Computed values

Q: What does r²SCAN give for TlCuTiTe3 [P21/m]?
A: The volume per atom is 27.9 A^3/atom.

Task: estimate the r²SCAN result for orthorhombic KLiO (potassium lithium oxide) [Cmce].
Answer: volume per atom 15.9 A^3/atom

Task: estimate the r2SCAN+rVV10 result for tetragonal CsPa₂S₆ (cesium protactinium sulfide) [P4/mmm].
Answer: volume per atom 31.9 A^3/atom

Q: What does r²SCAN give for Y2TlC [P63/mmc]?
A: The volume per atom is 23.0 A^3/atom.

Q: What does r²SCAN give for ZrOs2 [Fd-3m]?
A: The volume per atom is 16.8 A^3/atom.
As measured, ZrOs2 (P63/mmc) has a volume of 16.57 Å³/atom (diffraction).

Task: estimate the r²SCAN result for orthorhombic Li₂PbSiO₄ [Pmn2₁].
Answer: volume per atom 11.8 A^3/atom

Task: estimate the rev-vdW-DF2 result for trigonal Y₂MgCBr₄ [P3̄m1].
Answer: volume per atom 24.6 A^3/atom

Task: estimate the r2SCAN+rVV10 result for triclinic LiCu₅Be(BF₄)F₁₂ [P1].
Answer: volume per atom 10.8 A^3/atom

Q: What does r²SCAN give for hexagonal CsZrAu₄ intermetallic [P6/mmm]?
A: The volume per atom is 26.9 A^3/atom.

Task: estimate the r²SCAN result for rhombohedral Ba₄Ti₃GeO₁₂ [R3m].
Answer: volume per atom 12.7 A^3/atom

Q: What does r²SCAN give for LuCuSn [P63mc]?
A: The volume per atom is 20.5 A^3/atom.

Task: estimate the GGA-PBE result for rhombohedral TiVNiBe₃ intermetallic [R3m].
Answer: volume per atom 10.8 A^3/atom

Task: estimate the r²SCAN result for hexagonal Ac₃As (actinium arsenide) [P6̄m2].
Answer: volume per atom 41.6 A^3/atom

Q: What does r²SCAN give for AuCu3-type ThSn₃?
A: The volume per atom is 26.7 A^3/atom.
Experimentally, it has a volume of 26.31 Å³/atom (diffraction).

Task: estimate the r2SCAN+rVV10 result for monoclinic K₂Zn₃SnAs₄ (potassium zinc tin arsenide) [Cm].
Answer: volume per atom 24.6 A^3/atom

Task: estimate the GGA-PBEsol result for cubic ScZrRhZn intermetallic [F4̄3m].
Answer: volume per atom 17.4 A^3/atom

Q: What does r2SCAN+rVV10 give for rhombohedral CsTlI₃ (cesium thallium iodide) [R3̄]?
A: The volume per atom is 46.5 A^3/atom.

Q: What does r²SCAN give for tetragonal Nb₃VB₄O₁₆ [P4̄m2]?
A: The volume per atom is 8.7 A^3/atom.

Task: estimate the r2SCAN+rVV10 result for orthorhombic Nb₂TeSI₂ [Imm2].
Answer: volume per atom 27.0 A^3/atom

Q: What does r2SCAN+rVV10 give for tetragonal Ba₂RhH₄ (barium rhodium hydride) [I4/mmm]?
A: The volume per atom is 18.0 A^3/atom.

Task: estimate the r²SCAN result for Pd2ZrTl [Fm-3m].
Answer: volume per atom 18.2 A^3/atom

Q: What does r²SCAN give for monoclinic BiAuI₂Br₂ [C2/m]?
A: The volume per atom is 39.3 A^3/atom.

Task: estimate the r²SCAN result for tetragonal ThRu₂Sn₂ intermetallic [I4/mmm].
Answer: volume per atom 21.6 A^3/atom

Task: estimate the r2SCAN+rVV10 result for orthorhombic Na₂SnO₂ (sodium tin oxide) [Pbcn].
Answer: volume per atom 16.1 A^3/atom

Task: estimate the r2SCAN+D4 result for trigonal La₂CCl₂ [P3̄m1].
Answer: volume per atom 26.4 A^3/atom

Q: What does r²SCAN give for RhBe [P213]?
A: The volume per atom is 11.0 A^3/atom.

Q: What does r²SCAN give for cubic Na₃N (sodium nitride) [Pm3̄m]?
A: The volume per atom is 26.1 A^3/atom.
In experiments on it, the volume is 26.37 Å³/atom (293 K, diffraction).

Q: What does GGA-PBEsol give for tetragonal BaHg₂In₆ intermetallic [P4/mmm]?
A: The volume per atom is 27.1 A^3/atom.

Task: estimate the r²SCAN result for InPo [Fm-3m].
Answer: volume per atom 32.8 A^3/atom

Q: What does r2SCAN+rVV10 give for orthorhombic AuSe₂Cl [Cmcm]?
A: The volume per atom is 22.7 A^3/atom.

Task: estimate the r2SCAN+rVV10 result for rhombohedral Mg₂NCl [R3̄m].
Answer: volume per atom 13.8 A^3/atom

Q: What does r²SCAN give for monoclinic BaBeGeO₄ [Cm]?
A: The volume per atom is 14.4 A^3/atom.